{"formula": "Pt₉FeW₂", "sg": "P4/mmm, No. 123", "xc": "r2SCAN-L", "remark": "doubtful", "atomic volume [A^3/atom]": 15.5}
{"formula": "TlIrCrO6", "sg": "P312", "xc": "SOGGA", "remark": "doubtful", "atomic volume [A^3/atom]": 11.7}
{"formula": "Bi₂BaO₆", "sg": "P-31m, No. 162", "xc": "MACE-MPA-0 (machine-learned potential)", "atomic volume [A^3/atom]": 18.6}
{"formula": "Hf2NiCu3AlGa", "sg": "P3m1", "xc": "GGA-PBEsol", "atomic volume [A^3/atom]": 14.6}
{"formula": "Ti2Co2Ag", "sg": "P4/mbm", "xc": "r²SCAN", "atomic volume [A^3/atom]": 13.8}
{"formula": "CdNi₄Y", "sg": "F-43m, No. 216", "xc": "GGA-PBEsol", "atomic volume [A^3/atom]": 13.8}
{"formula": "AgAu₃", "sg": "I4/mmm, No. 139", "xc": "HSE", "atomic volume [A^3/atom]": 17.6}
{"formula": "ZrTi2Pt", "sg": "Ama2", "xc": "HSE", "atomic volume [A^3/atom]": 17.2}
{"formula": "Ge₇Si", "sg": "P-4m2, No. 115", "case": "biaxially strained by -0.8% in the (001) plane", "xc": "GGA-PBEsol", "atomic volume [A^3/atom]": 22.4}
{"formula": "V₇Ta", "sg": "I4/mmm, No. 139", "xc": "HISS", "atomic volume [A^3/atom]": 13.7}
{"formula": "Pd₂Yb", "sg": "Fd-3m, No. 227", "xc": "PET-OMat-S (machine-learned potential)", "atomic volume [A^3/atom]": 18.5}
{"formula": "C₄H₁₀O", "sg": "P1, No. 1", "measured": "volume 7.99 Å³/atom (110 K, diffraction)", "xc": "DFT-LDA", "atomic volume [A^3/atom]": 6.6}